Computed values

V16Ta5Zr3 (space group P-43m, No. 215) / PBEsol, harmonic / PBEsol frequency of the lowest zone-center optical mode (imaginary given as negative) 98 cm^-1 / GGA-PBEsol frequency of the top Gamma-point phonon excluding the LO shift 333 cm^-1 / lowest phonon frequency at cell-doubling q-points (PBEsol, negative if imaginary) 37 cm^-1 / most negative phonon frequency (PBEsol, 0 if no imaginary modes) 0 cm^-1 / PBEsol highest phonon frequency ω_max 333 cm^-1 / PBEsol mean phonon frequency ⟨ω⟩ 177 cm^-1
AlNdH6 (space group R-3m, No. 166) / PBEsol, harmonic / PBEsol frequency of the lowest zone-center optical mode (imaginary given as negative) -237 cm^-1 / GGA-PBEsol frequency of the top Gamma-point phonon excluding the LO shift 1653 cm^-1 / lowest phonon frequency at cell-doubling q-points (PBEsol, negative if imaginary) 75 cm^-1 / most negative phonon frequency (PBEsol, 0 if no imaginary modes) -237 cm^-1 / PBEsol highest phonon frequency ω_max 1655 cm^-1
RbHSe (space group P4/nmm) / PBEsol, harmonic / PBEsol frequency of the lowest zone-center optical mode (imaginary given as negative) -254 cm^-1 / GGA-PBEsol frequency of the top Gamma-point phonon excluding the LO shift 2176 cm^-1 / lowest phonon frequency at cell-doubling q-points (PBEsol, negative if imaginary) -253 cm^-1 / most negative phonon frequency (PBEsol, 0 if no imaginary modes) -254 cm^-1 / PBEsol highest phonon frequency ω_max 2269 cm^-1
BiAuBa2 (space group Fm-3m, No. 225), element: Au / PBEsol, harmonic / PBEsol frequency of the lowest zone-center optical mode (imaginary given as negative) 33 cm^-1 / GGA-PBEsol frequency of the top Gamma-point phonon excluding the LO shift 86 cm^-1 / lowest phonon frequency at cell-doubling q-points (PBEsol, negative if imaginary) 26 cm^-1 / most negative phonon frequency (PBEsol, 0 if no imaginary modes) 0 cm^-1 / PBEsol highest phonon frequency ω_max 108 cm^-1 / PBEsol mean phonon frequency ⟨ω⟩ 59 cm^-1
Zn4PtTm (space group P63/mmc, No. 194) / PBEsol, harmonic / PBEsol frequency of the lowest zone-center optical mode (imaginary given as negative) 48 cm^-1 / GGA-PBEsol frequency of the top Gamma-point phonon excluding the LO shift 289 cm^-1 / lowest phonon frequency at cell-doubling q-points (PBEsol, negative if imaginary) 37 cm^-1 / most negative phonon frequency (PBEsol, 0 if no imaginary modes) 0 cm^-1 / PBEsol highest phonon frequency ω_max 289 cm^-1 / PBEsol mean phonon frequency ⟨ω⟩ 130 cm^-1
Li2ScTl (space group Fm-3m) / PBEsol, harmonic / PBEsol frequency of the lowest zone-center optical mode (imaginary given as negative) 130 cm^-1 / GGA-PBEsol frequency of the top Gamma-point phonon excluding the LO shift 387 cm^-1 / lowest phonon frequency at cell-doubling q-points (PBEsol, negative if imaginary) 62 cm^-1 / most negative phonon frequency (PBEsol, 0 if no imaginary modes) 0 cm^-1 / PBEsol highest phonon frequency ω_max 402 cm^-1 / PBEsol mean phonon frequency ⟨ω⟩ 239 cm^-1
Al2MgH8 (space group P1, No. 1) / PBEsol, harmonic / PBEsol frequency of the lowest zone-center optical mode (imaginary given as negative) 141 cm^-1 / GGA-PBEsol frequency of the top Gamma-point phonon excluding the LO shift 1719 cm^-1 / lowest phonon frequency at cell-doubling q-points (PBEsol, negative if imaginary) 46 cm^-1 / PBEsol highest phonon frequency ω_max 1747 cm^-1 / PBEsol mean phonon frequency ⟨ω⟩ 833 cm^-1 / top-to-bottom frequency ratio of the lowest-lying gap in the PBEsol phonon spectrum (1 when there is no gap) 1.08
SrO2 (space group Pa-3, No. 205) / PBEsol, harmonic / PBEsol frequency of the lowest zone-center optical mode (imaginary given as negative) 76 cm^-1 / GGA-PBEsol frequency of the top Gamma-point phonon excluding the LO shift 888 cm^-1 / lowest phonon frequency at cell-doubling q-points (PBEsol, negative if imaginary) -93 cm^-1 / most negative phonon frequency (PBEsol, 0 if no imaginary modes) -93 cm^-1 / PBEsol highest phonon frequency ω_max 888 cm^-1 [lab value: SrO2 (I4/mmm): highest zone-centre phonon = 865 cm⁻¹ (powder, Raman)]
TiBa2PoO6 (space group R-3, No. 148) / PBEsol, harmonic / PBEsol frequency of the lowest zone-center optical mode (imaginary given as negative) -22 cm^-1 / GGA-PBEsol frequency of the top Gamma-point phonon excluding the LO shift 724 cm^-1 / lowest phonon frequency at cell-doubling q-points (PBEsol, negative if imaginary) 16 cm^-1 / most negative phonon frequency (PBEsol, 0 if no imaginary modes) -22 cm^-1 / PBEsol highest phonon frequency ω_max 724 cm^-1
KCu4Se4 (space group Cmmm), element: Cu / PBEsol, harmonic / PBEsol frequency of the lowest zone-center optical mode (imaginary given as negative) 53 cm^-1 / GGA-PBEsol frequency of the top Gamma-point phonon excluding the LO shift 231 cm^-1 / lowest phonon frequency at cell-doubling q-points (PBEsol, negative if imaginary) 18 cm^-1 / most negative phonon frequency (PBEsol, 0 if no imaginary modes) 0 cm^-1 / PBEsol highest phonon frequency ω_max 231 cm^-1 / PBEsol mean phonon frequency ⟨ω⟩ 133 cm^-1
K2C2O4 (space group Pbam, No. 55), element: K / PBEsol, harmonic / PBEsol frequency of the lowest zone-center optical mode (imaginary given as negative) 43 cm^-1 / GGA-PBEsol frequency of the top Gamma-point phonon excluding the LO shift 1641 cm^-1 / lowest phonon frequency at cell-doubling q-points (PBEsol, negative if imaginary) 22 cm^-1 / most negative phonon frequency (PBEsol, 0 if no imaginary modes) 0 cm^-1 / PBEsol highest phonon frequency ω_max 1702 cm^-1 / PBEsol mean phonon frequency ⟨ω⟩ 490 cm^-1
ZnNaP (space group P63/mmc, No. 194), element: Na / PBEsol, harmonic / PBEsol frequency of the lowest zone-center optical mode (imaginary given as negative) 63 cm^-1 / GGA-PBEsol frequency of the top Gamma-point phonon excluding the LO shift 346 cm^-1 / lowest phonon frequency at cell-doubling q-points (PBEsol, negative if imaginary) 42 cm^-1 / most negative phonon frequency (PBEsol, 0 if no imaginary modes) 0 cm^-1 / PBEsol highest phonon frequency ω_max 388 cm^-1 / PBEsol mean phonon frequency ⟨ω⟩ 180 cm^-1
NaK2Sb (space group F-43m, No. 216), element: Na / PBEsol, harmonic / PBEsol frequency of the lowest zone-center optical mode (imaginary given as negative) 77 cm^-1 / GGA-PBEsol frequency of the top Gamma-point phonon excluding the LO shift 133 cm^-1 / lowest phonon frequency at cell-doubling q-points (PBEsol, negative if imaginary) 34 cm^-1 / most negative phonon frequency (PBEsol, 0 if no imaginary modes) 0 cm^-1 / PBEsol highest phonon frequency ω_max 164 cm^-1 / PBEsol mean phonon frequency ⟨ω⟩ 96 cm^-1